Simulation summary

When CaPd2GeP (space group Fmm2, #42) is calculated with PBEsol, the atomic volume is 17.4 A^3/atom.
When BaSr2CaO4 (space group P4/mmm, #123) is calculated with r²SCAN, the atomic volume is 17.7 A^3/atom.
We ran MACE-MPA-0 (machine-learned potential) on scheelite-type zirconium germanate and found that its atomic volume is 10.9 A^3/atom. Experimentally, it has a volume of 10.41 Å³/atom (diffraction).
When PdPtNi3GeSi3 (space group Pm, #6) is calculated with PBEsol, the atomic volume is 12.9 A^3/atom.
We ran PET-OMat-S (machine-learned potential) on CoAu3Ni3 (space group Imm2, #44) and found that its atomic volume is 14.0 A^3/atom.
When Zr3Al2O (space group P4132) is calculated with r²SCAN, the atomic volume is 16.7 A^3/atom.
We ran PET-OMat-S (machine-learned potential) on FeCo2B (space group Pna21, #33) and found that its atomic volume is 9.5 A^3/atom.
We ran MACE-MPA-0 (machine-learned potential) on Fe8Ir (space group C2/m, #12) and found that its atomic volume is 12.3 A^3/atom.
When Cs2Rb2Na4SeS3 (space group I4mm, #107) is calculated with MACE-MPA-0 (machine-learned potential), the atomic volume is 30.8 A^3/atom.
When HfMn5O6 (space group P-6) is calculated with PBEsol (remark: not the ground state), the atomic volume is 10.8 A^3/atom.
We ran rev-vdW-DF2 on Sn2S2TeSe (space group Pmc21, #26) and found that its atomic volume is 26.4 A^3/atom.
When Ca3SiN3 (space group R-3, #148) is calculated with PET-OMAD-S (machine-learned potential), the atomic volume is 15.1 A^3/atom.
When Ni2AlGe3 (space group C2221, #20) is calculated with SevenNet-l3i5 (machine-learned potential), the atomic volume is 14.9 A^3/atom.
We ran LDA on chalcopyrite CdSnSb2 and found that its atomic volume is 33.2 A^3/atom.
When Ti2SnO6 (space group P-31m, #162) is calculated with HSE06, the atomic volume is 10.7 A^3/atom.
We ran HSE06 on Fe4PdNi5 (space group Pmmm) (remark: doubtful: it relaxed to a cell whose proportions differ from the given one's by over 8%) and found that its atomic volume is 12.1 A^3/atom.
We ran r²SCAN+D3(BJ) on ZrSSe (space group Cmc21, #36) and found that its atomic volume is 24.4 A^3/atom.
We ran PBEsol on NbCoSi (space group Pnma) and found that its atomic volume is 13.0 A^3/atom.
We ran PBEsol on Nb2W3Mo4 (space group P-3m1, #164) and found that its atomic volume is 15.9 A^3/atom.
We ran PET-OMat-S (machine-learned potential) on Sc3Zn2In (space group P4/mmm, #123) and found that its atomic volume is 20.1 A^3/atom.
When U4PdPt3Au16 (space group P-43m, #215) is calculated with SevenNet-0 (machine-learned potential), the atomic volume is 19.9 A^3/atom.
We ran SevenNet-l3i5 (machine-learned potential) on Nb3Mo (space group P4/mmm) and found that its atomic volume is 17.7 A^3/atom.
When Sr2HfS4 (space group Pbam, #55) is calculated with PBEsol, the atomic volume is 24.1 A^3/atom.
We ran r²SCAN+D3(BJ) on ZnPS3 (space group P-1, #2) and found that its atomic volume is 20.9 A^3/atom.